Calculated properties

Crystal & Symmetry & Case & Functional & Result & experimental value \\
\hline
YPd$_{3}$Ge & P4mm, tetragonal & biaxially strained by +3% in the (001) plane & DFT-PBEsol & unit-cell parameter a 4.115 angstrom; c lattice constant 5.394 angstrom; theoretical density 8.743 g cm⁻³; average nearest-neighbor distance 2.511 angstrom; shortest bond length from Y to its first coordination sphere 3.006 angstrom; distance from yttrium to the furthest atom in its first coordination sphere 3.549 angstrom & - \\
Ga$_{6}$NP$_{5}$ & C222, orthorhombic & biaxially strained by -1.2% in the (001) plane & DFT-PBE & unit-cell parameter a 5.292 angstrom; b 15.77 angstrom; c lattice constant 5.406 angstrom; theoretical density 4.322 g cm⁻³; average nearest-neighbor distance 2.225 angstrom; shortest bond length from P to its first coordination sphere 2.328 angstrom & - \\
ordered W$_{0.75}$Mo$_{0.25}$O$_{3}$ & P4, tetragonal & - & DFT-PBE & unit-cell parameter a 5.291 angstrom; theoretical density 6.130 g cm⁻³; average nearest-neighbor distance 1.823 angstrom; distance from tungsten to the furthest atom in its first coordination sphere 1.910 angstrom & - \\
Ba$_{3}$ZrTi$_{2}$O$_{9}$ & Pmm2, orthorhombic & - & DFT-r2SCAN & unit-cell parameter a 4.077 angstrom; b 12.10 angstrom; c lattice constant 4.159 angstrom; theoretical density 6.012 g cm⁻³; average nearest-neighbor distance 2.124 angstrom; shortest bond length from Ba to its first coordination sphere 2.802 angstrom & - \\
cubic BaTiO$_{3}$ & Pm-3m, cubic & - & DFT-PBE & unit-cell parameter a 4.020 angstrom; theoretical density 5.959 g cm⁻³; average nearest-neighbor distance 2.177 angstrom & a = 4 Å (cubic perovskite, approximate), density 6.017 g/cm³ (cubic, above 393 K) \\
ordered KNaSi$_{0.25}$Ge$_{0.75}$As$_{2}$ & C2, monoclinic & biaxially strained by -3.6% in the (001) plane & DFT-PBE & unit-cell parameter a 9.089 angstrom; b 12.46 angstrom; c lattice constant 9.873 angstrom; theoretical density 3.250 g cm⁻³; average nearest-neighbor distance 2.720 angstrom; shortest bond length from As to its first coordination sphere 2.392 angstrom & - \\
In3GaSe4 & P3m1 & +1% uniaxial strain along [0001] & PBE+D3(BJ) & unit-cell parameter a 3.958 angstrom; c lattice constant 16.77 angstrom; theoretical density 5.331 g cm⁻³; average nearest-neighbor distance 2.617 angstrom; shortest bond length from Ga to its first coordination sphere 2.539 angstrom; distance from gallium to the furthest atom in its first coordination sphere 2.631 angstrom & - \\
InAl4P5 & R3m & - & DFT-PBEsol & unit-cell parameter a 3.924 angstrom; c lattice constant 48.11 angstrom; theoretical density 2.932 g cm⁻³; average nearest-neighbor distance 2.379 angstrom; shortest bond length from In to its first coordination sphere 2.475 angstrom; distance from indium to the furthest atom in its first coordination sphere 2.538 angstrom & - \\
CrTaO$_{4}$ & I4$_{1}$md, tetragonal & - & DFT-PBEsol & unit-cell parameter a 6.577 angstrom; c lattice constant 5.969 angstrom; theoretical density 7.639 g cm⁻³; average nearest-neighbor distance 1.943 angstrom; shortest bond length from Cr to its first coordination sphere 1.958 angstrom; distance from chromium to the furthest atom in its first coordination sphere 2.013 angstrom & - \\
InAl$_{5}$N$_{6}$ & Cm, monoclinic & -0.5% strain applied along the [100] axis & DFT-PBEsol & unit-cell parameter a 16.51 angstrom; b 3.174 angstrom; c lattice constant 5.124 angstrom; theoretical density 4.128 g cm⁻³; average nearest-neighbor distance 1.904 angstrom; shortest bond length from N to its first coordination sphere 1.842 angstrom & - \\
In3GaO6 & R3 & - & DFT-PBE & unit-cell parameter a 5.455 angstrom; c lattice constant 14.45 angstrom; theoretical density 6.827 g cm⁻³; average nearest-neighbor distance 2.077 angstrom; shortest bond length from Ga to its first coordination sphere 1.997 angstrom; distance from gallium to the furthest atom in its first coordination sphere 2.116 angstrom & - \\
PtNi$_{5}$ & Cmmm, orthorhombic & -2% strain applied along the [001] axis & DFT-PBE & unit-cell parameter a 3.643 angstrom; b 10.88 angstrom; c lattice constant 3.545 angstrom; theoretical density 11.55 g cm⁻³; average nearest-neighbor distance 2.494 angstrom; shortest bond length from Ni to its first coordination sphere 2.470 angstrom & - \\
ReO$_{3}$ & P6$_{3}$22, hexagonal & - & DFT-PBEsol & unit-cell parameter a 4.848 angstrom; c lattice constant 4.446 angstrom; theoretical density 8.597 g cm⁻³; average nearest-neighbor distance 1.888 angstrom; shortest bond length from Re to its first coordination sphere 1.888 angstrom; distance from rhenium to the furthest atom in its first coordination sphere 1.888 angstrom & a = 4.85, c = 4.48 Å (powder X-ray diffraction); ReO3 (Pm-3m): density 7.43 g/cm³ \\
ordered Ge$_{1.5}$Si$_{1.5}$N$_{4}$ & P-6, hexagonal & - & DFT-PBE & unit-cell parameter a 7.890 angstrom; c lattice constant 3.017 angstrom; theoretical density 4.229 g cm⁻³; average nearest-neighbor distance 1.776 angstrom & - \\
ordered W$_{0.25}$Mo$_{0.75}$Te$_{2}$ & Pmm2, orthorhombic & biaxially strained by -1.6% in the (010) plane & rev-vdW-DF2 & unit-cell parameter a 3.478 angstrom; b 14.19 angstrom; c lattice constant 6.026 angstrom; theoretical density 8.333 g cm⁻³; average nearest-neighbor distance 2.722 angstrom; shortest bond length from Te to its first coordination sphere 2.721 angstrom & - \\
In$_{3}$P$_{2}$As & P3m1, trigonal & biaxially strained by +2% in the (0001) plane & DFT (LDA) & unit-cell parameter a 4.237 angstrom; c lattice constant 20.28 angstrom; theoretical density 5.072 g cm⁻³; average nearest-neighbor distance 2.556 angstrom; shortest bond length from In to its first coordination sphere 2.535 angstrom; distance from indium to the furthest atom in its first coordination sphere 2.618 angstrom & - \\